At the MACE-MPA-0 (machine-learned potential) level, CaSrZr$_{2}$O$_{6}$ (space group P4/mmm, No. 123) shows an elastic constant C11 of 319.0 GPa, an elastic constant C12 of 80.90 GPa, an elastic constant C13 of 77.76 GPa, an elastic constant C33 of 322.0 GPa and an elastic constant C44 of -5.69 GPa.

According to PBE, LaScO$_{3}$ (lanthanum scandate) (space group P$\bar{3}$m1, No. 164) (remark: doubtful: the cell is unstable against strain in DFT) has an elastic constant C11 of 153.6 GPa, an elastic constant C12 of 178.7 GPa, an elastic constant C13 of 89.18 GPa, an elastic constant C33 of 149.8 GPa and an elastic constant C44 of 53.97 GPa.

According to SevenNet-0 (machine-learned potential), In (indium) (space group Im$\bar{3}$m, No. 229) has an elastic constant C11 of 25.70 GPa, an elastic constant C12 of 30.58 GPa and an elastic constant C44 of 0.66 GPa.

At the PET-OMat-S (machine-learned potential) level, bcc elemental silver shows an elastic constant C11 of 84.31 GPa, an elastic constant C12 of 90.92 GPa and an elastic constant C44 of 51.01 GPa.

At the SevenNet-0 (machine-learned potential) level, SmY$_{2}$O$_{4}$Cl (space group P4/mmm, No. 123) shows an elastic constant C11 of 156.0 GPa, an elastic constant C12 of 60.56 GPa, an elastic constant C13 of 20.54 GPa, an elastic constant C33 of 93.97 GPa and an elastic constant C44 of -28.46 GPa.

At the PET-OMat-S (machine-learned potential) level, NbV (space group Pm$\bar{3}$m, No. 221) shows an elastic constant C11 of 201.5 GPa, an elastic constant C12 of 142.7 GPa and an elastic constant C44 of -26.73 GPa.

At the PBE level, β-titanium (remark: doubtful: the cell is unstable against strain in DFT) shows an elastic constant C11 of 92.26 GPa, an elastic constant C12 of 113.7 GPa and an elastic constant C44 of 40.68 GPa.

At the SevenNet-l3i5 (machine-learned potential) level, PdNi (space group P-3m1) shows an elastic constant C11 of 253.0 GPa, an elastic constant C12 of 131.9 GPa, an elastic constant C13 of 53.87 GPa, an elastic constant C33 of 150.5 GPa and an elastic constant C44 of -64.35 GPa.

At the MACE-MPA-0 (machine-learned potential) level, Ta (tantalum metal) (space group Fm$\bar{3}$m, No. 225) (remark: doubtful: the cell is unstable against strain in DFT) shows an elastic constant C11 of 85.87 GPa, an elastic constant C12 of 230.7 GPa and an elastic constant C44 of -9.10 GPa.

At the MACE-MPA-0 (machine-learned potential) level, GaAlSe3 (space group R-3) shows an elastic constant C11 of 82.02 GPa, an elastic constant C12 of 73.35 GPa, an elastic constant C13 of 19.77 GPa, an elastic constant C33 of 56.70 GPa and an elastic constant C44 of -12.74 GPa.

According to CHGNet 0.3.0 (machine-learned potential), CdCO₃ (space group #167) (on the lattice of MnCO3) has an elastic constant C11 of 213.6 GPa, an elastic constant C12 of 175.9 GPa, an elastic constant C13 of 143.2 GPa, an elastic constant C33 of 121.9 GPa and an elastic constant C44 of 18.15 GPa.

According to PET-OMat-S (machine-learned potential), Ba2FeTe3 (space group P-6) has an elastic constant C11 of 36.39 GPa, an elastic constant C12 of 26.24 GPa, an elastic constant C13 of 11.07 GPa, an elastic constant C33 of 20.53 GPa and an elastic constant C44 of -2.88 GPa.

At the r2SCAN level, NiO (nickel monoxide) (space group Fm$\bar{3}$m, No. 225) (remark: not the ground state; doubtful) shows an elastic constant C11 of 385.2 GPa, a Poisson's ratio (Hill average) of 0.301 and a longitudinal speed of sound in a polycrystal of 7.178 km/s. When NiO (Fm-3m) is measured, the C11 is 271 GPa (298 K, ultrasonic), the Poisson's ratio is 0.28 (single crystal, 298 K) and the longitudinal speed of sound is 6.6 km/s (293 K).

At the PET-OMAD-S+D3(BJ) (machine-learned potential) level, ScInTe$_{3}$ (space group P3m1, No. 156) shows an elastic constant C11 of 19.04 GPa, an elastic constant C12 of 49.84 GPa, an elastic constant C13 of 23.41 GPa, an elastic constant C33 of 60.08 GPa and an elastic constant C44 of -44.03 GPa.

At the PET-OMat-S (machine-learned potential) level, PbHgSeTe (space group R3m) shows an elastic constant C11 of 36.89 GPa, an elastic constant C12 of 27.92 GPa, an elastic constant C13 of 26.60 GPa, an elastic constant C33 of 36.14 GPa and an elastic constant C44 of -0.86 GPa.

According to PBE+D3(BJ), WSnS$_{4}$ (space group P$\bar{3}$m1, No. 164) has an elastic constant C11 of 191.4 GPa, an elastic constant C12 of 58.06 GPa, an elastic constant C13 of 7.95 GPa, an elastic constant C33 of 49.59 GPa and an elastic constant C44 of -1.65 GPa.

At the rev-vdW-DF2 level, PdBr$_{2}$ (palladium dibromide) (space group R$\bar{3}$m, No. 166) (remark: doubtful: the cell is unstable against strain in DFT) shows an elastic constant C11 of 43.97 GPa, an elastic constant C12 of 38.89 GPa, an elastic constant C13 of 22.27 GPa, an elastic constant C33 of 43.36 GPa and an elastic constant C44 of -16.13 GPa.

At the rev-vdW-DF2 level, InCl (indium(I) chloride) (space group I4/mmm, No. 139) (remark: doubtful: the cell is unstable against strain in DFT) shows an elastic constant C11 of 21.77 GPa, an elastic constant C12 of 15.67 GPa, an elastic constant C13 of 6.06 GPa, an elastic constant C33 of 12.96 GPa and an elastic constant C44 of -0.93 GPa.

According to PET-MAD-S 1.6 (machine-learned potential), Ca2AsF (space group P-3m1) has an elastic constant C11 of 80.92 GPa, an elastic constant C12 of 16.66 GPa, an elastic constant C13 of 3.46 GPa, an elastic constant C33 of 95.91 GPa and an elastic constant C44 of -19.34 GPa.

At the PET-MAD-S 1.6 (machine-learned potential) level, Ta6RhPt (space group P4/mmm) shows an elastic constant C11 of 165.7 GPa, an elastic constant C12 of 268.2 GPa, an elastic constant C13 of 153.4 GPa, an elastic constant C33 of 237.3 GPa and an elastic constant C44 of 45.55 GPa.

At the CHGNet 0.3.0 (machine-learned potential) level, LiCd (space group Pm-3m) (at 1 GPa) shows an elastic constant C11 of 31.85 GPa, an elastic constant C12 of 35.02 GPa and an elastic constant C44 of 9.10 GPa.

According to PBE, GaYSb2 (space group P3m1) has an elastic constant C11 of 46.84 GPa, an elastic constant C12 of 22.02 GPa, an elastic constant C13 of 28.15 GPa, an elastic constant C33 of 76.29 GPa and an elastic constant C44 of -3.75 GPa.

At the GFN1-xTB (tight binding) level, Cu (copper) (space group I4/mmm, No. 139) (remark: doubtful: the cell is unstable against strain in DFT) shows an elastic constant C11 of 64.44 GPa, an elastic constant C12 of 78.46 GPa, an elastic constant C13 of 68.22 GPa, an elastic constant C33 of 90.88 GPa and an elastic constant C44 of 29.42 GPa.

At the MACE-MPA-0 (machine-learned potential) level, CuIn (space group Pm$\bar{3}$m, No. 221) (at the lattice parameters of AgIn) shows an elastic constant C11 of 16.99 GPa, an elastic constant C12 of 19.50 GPa and an elastic constant C44 of -4.12 GPa.

At the CHGNet 0.3.0+D3(BJ) (machine-learned potential) level, zinc-blende indium(III) antimonide (space group F$\bar{4}$3m, No. 216) shows an elastic constant C11 of 50.64 GPa, an elastic constant C12 of 52.13 GPa and an elastic constant C44 of -6.12 GPa. Experimentally, it has a C11 of 67.2 GPa (ZnS type, single crystal, adiabatic), a C12 of 36.7 GPa (ZnS type, single crystal, adiabatic) and a C44 of 30.2 GPa (cubic, single crystal, 298 K).

According to PET-MAD-S 1.6+D3(BJ) (machine-learned potential), CdPtBr$_{6}$ (space group R$\bar{3}$m, No. 166) has an elastic constant C11 of 10.18 GPa, an elastic constant C12 of 6.21 GPa, an elastic constant C13 of 7.88 GPa, an elastic constant C33 of 47.77 GPa and an elastic constant C44 of 1.44 GPa.

At the rVV10 level, PbCdSeTe (space group R3m, No. 160) (at the lattice parameters of PbZnSeTe) shows an elastic constant C11 of 43.68 GPa, an elastic constant C12 of 25.02 GPa, an elastic constant C13 of 24.89 GPa, an elastic constant C33 of 53.60 GPa and an elastic constant C44 of 0.23 GPa.

At the MACE-MPA-0 (machine-learned potential) level, ScBN2 (space group P3m1) (remark: doubtful: the cell is unstable against strain in DFT) shows an elastic constant C11 of 167.5 GPa, an elastic constant C12 of 218.1 GPa, an elastic constant C13 of 139.1 GPa, an elastic constant C33 of 341.2 GPa and an elastic constant C44 of -33.08 GPa.

According to PET-OMat-S (machine-learned potential), RbAgCl$_{2}$ (space group P$\bar{3}$m1, No. 164) has an elastic constant C11 of 33.34 GPa, an elastic constant C12 of 20.40 GPa, an elastic constant C13 of 16.78 GPa, an elastic constant C33 of 47.22 GPa and an elastic constant C44 of -0.60 GPa.

At the SevenNet-l3i5+D3(BJ) (machine-learned potential) level, Mg3Sb2 (space group P-3m1) (on the lattice of Mg3Bi2) shows an elastic constant C11 of 45.49 GPa, an elastic constant C12 of 30.55 GPa, an elastic constant C13 of 18.37 GPa, an elastic constant C33 of 60.37 GPa and an elastic constant C44 of 7.79 GPa.

According to SevenNet-0 (machine-learned potential), K2TeBrF6 (space group Fm-3m) has an elastic constant C11 of 38.10 GPa, an elastic constant C12 of 5.23 GPa and an elastic constant C44 of -6.61 GPa.

According to PET-MAD-S 1.6 (machine-learned potential), GaAs (gallium(III) arsenide) (space group P4/mmm, No. 123) has an elastic constant C11 of 121.9 GPa, an elastic constant C12 of 41.12 GPa, an elastic constant C13 of 43.20 GPa, an elastic constant C33 of 77.28 GPa and an elastic constant C44 of -8.26 GPa.